BEEF-vdW gives tetragonal CaAg$_{2}$Ga$_{4}$ (I4/mmm, No. 139) a volume per atom of 20.5 Å3/atom. GGA-PBEsol gives wurtz-kesterite Li$_{2}$ZnGeSe$_{4}$ a volume per atom of 23.0 Å3/atom. Experiment gives Li2ZnGeSe4 (Pc) a volume of 23.15 Å³/atom (296 K, diffraction). r²SCAN gives rhombohedral ordered Zn$_{0.25}$Hg$_{0.75}$Te (R3m, No. 160) a volume per atom of 33.7 Å3/atom. r²SCAN+rVV10 gives BaIrSiO6 (P312) (-2% uniaxial strain along [11-20]) a volume per atom of 13.6 Å3/atom. HSE gives tetragonal LaPt$_{2}$Al$_{2}$ (P4/mmm, No. 123) a volume per atom of 19.7 Å3/atom. HISS+SOC gives Zr2P2O (C2/m) (-3% biaxial strain in the (100) plane) a volume per atom of 18.0 Å3/atom. SevenNet-0+D3(BJ) (machine-learned potential) gives In2AlPSb2 (Imm2) a volume per atom of 29.4 Å3/atom. HSE gives tetragonal Mg$_{4}$AgAl (I422, No. 97) a volume per atom of 20.9 Å3/atom. r²SCAN predicts that Ti3Nb2Au (P4/mmm) has a volume per atom of 17.1 Å3/atom. GGA-PBEsol predicts that tetragonal ordered Zn$_{2}$Se$_{0.5}$S$_{0.5}$Po (I$\bar{4}$, No. 82) (+3% axial strain in the [110] direction) has a volume per atom of 25.6 Å3/atom. r²SCAN gives monoclinic In$_{2}$CuAg (Pm, No. 6) a volume per atom of 19.5 Å3/atom. GGA-PBEsol gives Ba3SrCl4Br4 (I4mm) a volume per atom of 32.9 Å3/atom. GGA-PBEsol predicts that BaAgIn6 (P4/mmm) has a volume per atom of 26.9 Å3/atom. r²SCAN gives tetragonal Ag$_{5}$Cu (P4/mmm, No. 123) a volume per atom of 16.3 Å3/atom. r²SCAN gives monoclinic Zr$_{3}$Ti$_{6}$CN$_{2}$ (C2/m, No. 12) (+2.4% equibiaxial strain in (001)) a volume per atom of 15.9 Å3/atom. vdW-DF-cx gives LiNaAl2S4 (I-4) (remark: doubtful: it relaxed to a cell whose proportions differ from the given one's by over 8%) a volume per atom of 21.3 Å3/atom. MEAM (force field) gives B2 NiMn (Pm-3m) a volume per atom of 11.7 Å3/atom. As measured, NiMn (Pm-3m) has a volume of 13.23 Å³/atom (diffraction). r²SCAN gives tetragonal Sc$_{2}$GeS (I$\bar{4}$2d, No. 122) a volume per atom of 26.6 Å3/atom. PET-MAD-S 1.6 (machine-learned potential) predicts that monoclinic Ag$_{5}$H$_{3}$F$_{2}$ (C2/m, No. 12) has a volume per atom of 11.8 Å3/atom. r²SCAN+SOC predicts that tetragonal BaCaTiSe$_{4}$ (P4/nbm, No. 125) has a volume per atom of 35.1 Å3/atom. LDA gives hexagonal ZnMoN$_{2}$ (P6$_{3}$/mmc, No. 194) (+1.5% equibiaxial strain in (10$\bar{1}$0)) a volume per atom of 9.7 Å3/atom. WC gives K2MgGeTe4 (I-42m) a volume per atom of 31.8 Å3/atom. PET-OMAD-S (machine-learned potential) gives cubic CaCuAgIn (F$\bar{4}$3m, No. 216) a volume per atom of 19.3 Å3/atom. PET-OMat-S (machine-learned potential) gives tetragonal NiCu$_{4}$ (I4/m, No. 87) a volume per atom of 11.5 Å3/atom. PET-OMAD-S (machine-learned potential) predicts that tetragonal Mg$_{3}$BN$_{3}$ (P4/mmm, No. 123) (pressurized to 5 GPa) has a volume per atom of 10.3 Å3/atom. When Mg3BN3 (P63/mmc) at ambient pressure is measured, the volume is 12.46 Å³/atom (diffraction). r²SCAN gives hexagonal Hf$_{2}$ZnC (P6$_{3}$/mmc, No. 194) a volume per atom of 16.3 Å3/atom. PET-OMat-S (machine-learned potential) gives rhombohedral Cs$_{3}$Cu$_{3}$As$_{2}$ (R$\bar{3}$m, No. 166) a volume per atom of 31.2 Å3/atom. WC gives trigonal ordered Mg$_{0.5}$Cd$_{0.25}$Hg$_{0.25}$Te (P3m1, No. 156) (-1% equibiaxial strain in (0001)) a volume per atom of 33.4 Å3/atom. LDA predicts that trigonal Sn$_{3}$Pb$_{3}$Si$_{2}$ (P3m1, No. 156) has a volume per atom of 30.6 Å3/atom. PET-OMAD-S (machine-learned potential) predicts that rhombohedral ordered In$_{0.5}$Ga$_{0.5}$N (R3m, No. 160) (pressurized to 4 GPa) has a volume per atom of 13.1 Å3/atom. r²SCAN predicts that monoclinic ZnGa$_{2}$Te$_{2}$Se$_{2}$ (C2, No. 5) has a volume per atom of 27.6 Å3/atom. GGA-PBEsol gives hexagonal Ti$_{2}$W$_{3}$C$_{2}$N$_{3}$ (P$\bar{6}$m2, No. 187) a volume per atom of 10.0 Å3/atom.